DFT results

Formula; Symmetry; Case; observed; Theory; Remark; Result
AlBP2; P-4m2, #115; under biaxial strain of -2.25% in the (110) plane; -; GW (G₀W₀@PBE); doubtful: the step to a band edge, which was taken from another method's bands, may not hold here; theoretical direct band gap 1.224 eV
TaTiGe2Si2; F222, #22; -; -; r2SCAN; -; average volume per atom 15 Å³ per atom
WRe; Pm-3m; -; -; PBEsol; -; average volume per atom 15 Å³ per atom
wurtzite InAs; -; -; InAs (P63mc): highest zone-centre phonon 217.2 cm⁻¹ (nanostructure, 78 K, Raman scattering); PET-OMAD-S (machine-learned potential); without LO-TO splitting; highest phonon wavenumber at q = 0 (without LO–TO splitting) 209 cm-1
diamond-cubic Ge; -; (001) biaxial strain, ε∥ = +1.5%, ε⊥ = 0; -; PBE; doubtful; DOS within ~0.2 eV of EF 0.039 states/eV per atom
MgPbSe2; P4/mmm; -; -; PET-OMat-S (machine-learned potential); -; average volume per atom 26 Å³ per atom
TaAl; P-3m1, #164; -; -; SCAN; -; average volume per atom 17 Å³ per atom
cubic antiperovskite Ca3NSb; -; +1.2% uniaxial deformation along [001]; unstrained Ca3NSb (Pm-3m): volume 22.87 Å³/atom (diffraction); MACE-MPA-0 (machine-learned potential); -; average volume per atom 23 Å³ per atom
Ti2CGa; P6_3/mmc, #194; at the lattice parameters of Ti2CSn; -; LDA; -; DOS within ~0.2 eV of EF 0.346 states/eV per atom
InGa2Sb3; I-4m2, #119; -; -; PBEsol; -; "D_calc 5.615 g/cm3; average nearest-neighbour interatomic distance 2.686 angstrom; length of lattice vector a 4.421 angstrom; c-axis length 18.75 angstrom; average of the 4 shortest interatomic distances from the Sb site 2.708 angstrom"
rock-salt BaS; Fm-3m, #225; -; smallest direct gap 3.94 eV (NaCl structure, 2 K, at X); LDA; -; theoretical direct band gap 2.066 eV
zinc-blende PbS; -; -; -; PET-OMAD-S (machine-learned potential); -; ΔE relative to the B1 phase 236.1 meV per atom
TaWMoP3; P-6; -; -; PBEsol; -; formation energy -0.8 eV atom⁻¹
SrCaPd4P4; Cmmm, #65; -; -; LDA; -; average volume per atom 16 Å³ per atom
CaF2-type CoSi2; -; -; volume 12.87 Å³/atom (diffraction); LDA; -; average volume per atom 12 Å³ per atom
AgAu; P4/mmm, #123; -; -; PET-OMAD-S (machine-learned potential); -; "Hill shear modulus 38.14 GPa; polycrystalline Young's modulus (Hill) 104.5 GPa; maximum zone-centre vibrational frequency of the computational cell 160.9 cm-1; enthalpy of mixing ΔH_mix with respect to pure Fm-3m gold and Fm-3m silver -57.90 meV per atom; ν (Hill average) 0.370; polycrystalline longitudinal elastic wave velocity vl 3.503 km/s"
Zr3NbN4; Pm-3m, #221; -; -; LDA; -; theoretical E_gap 0.0 eV
AuCuIn; F-43m, #216; -; -; PBE; -; "DOS within ~0.2 eV of EF 0.394 states/eV per atom; ⟨vF⟩ 10.97 10⁵ m/s"
wurtzite ZnO; P63mc; +2.4% biaxial strain in the (0001) plane; "unstrained ZnO (P63mc): Young's modulus 125 GPa (ceramic, approximate, extrapolated to zero porosity, ultrasonic velocity), C11 209.7 GPa (single crystal), C12 121.1 GPa (single crystal, 300 K); unstrained ZnO (wurtzite, P63mc): hole mass 0.59 m_e (single value), shear modulus 45 GPa"; PBEsol; -; "hole effective mass (harmonic mean over directions) 0.398 m_e; Hill shear modulus 40.80 GPa; polycrystalline Young's modulus (Hill) 110.9 GPa; C11 196.2 GPa; C12 113.3 GPa"
rock-salt AgCl; -; -; volume 21.33 Å³/atom (diffraction); PBE; -; average volume per atom 22 Å³ per atom
B2 MgAg; Pm-3m; -; -; LDA; -; "maximum zone-centre vibrational frequency of the computational cell 256.9 cm-1; ν (Hill average) 0.320; polycrystalline longitudinal elastic wave velocity vl 4.439 km/s; isotropic aggregate VS 2.286 km/s; θD^el 296.5 K"
rock-salt YN; -; -; -; PBEsol; -; "Hill shear modulus 128.9 GPa; polycrystalline Young's modulus (Hill) 309.0 GPa; C11 348.5 GPa; C12 82.29 GPa; C44 126.1 GPa; ν (Hill average) 0.199"
Al2SbP; P-4m2; -; -; PBE; -; "Hill shear modulus 36.21 GPa; polycrystalline Young's modulus (Hill) 91.15 GPa; maximum zone-centre vibrational frequency of the computational cell 372.5 cm-1; energy of mixing ΔE_mix (reference states: AlSb and AlP, both in space group F-43m) 76.05 meV per atom; ν (Hill average) 0.259; polycrystalline longitudinal elastic wave velocity vl 5.714 km/s"
InAl2P3; I-4m2, #119; -; -; PBEsol; -; theoretical E_gap 1.5 eV
D022 TiAl3; -; -; TiAl3 (I4/mmm): resistivity 20 μΩ cm (film, approximate value); PBEsol; -; "ρab (phonon-limited, 300 K) 9.730 micro-ohm cm; c-axis electron-phonon resistivity at 300 K 10.49 micro-ohm cm; EPC constant λ 0.161; electronic mean free path at T = 300 K 15.33 nm"
CaTa2O6; P-31m, #162; -; CaTa2O6 (phase not stated): band gap 4.0 eV; HSE06@PBE; -; theoretical E_gap 6.1 eV
Nb2BAs; P6_3/mmc, #194; at the lattice parameters of Nb2CAs; -; rSCAN; -; DOS within ~0.2 eV of EF 0.266 states/eV per atom
YLu3Ni4Sb4; P-43m, #215; -; -; LDA; doubtful: the gap is so narrow that the bands may be inverted; CBM effective mass 0.69 m_e
NbMo2; I4/mmm; -; -; LDA; -; frequency of the lowest Γ-point optical mode (negative values denote imaginary frequencies) 194.2 cm-1
TaMo; Pm-3m; -; -; r2SCAN; -; formation energy -0.2 eV atom⁻¹
CsCl-type YTl; Pm-3m; -; volume 26.39 Å³/atom (diffraction); r2SCAN+rVV10; -; average volume per atom 27 Å³ per atom
RuWMo2; Fm-3m; -; -; r2SCAN; -; frequency of the lowest Γ-point optical mode (negative values denote imaginary frequencies) -79.61 cm-1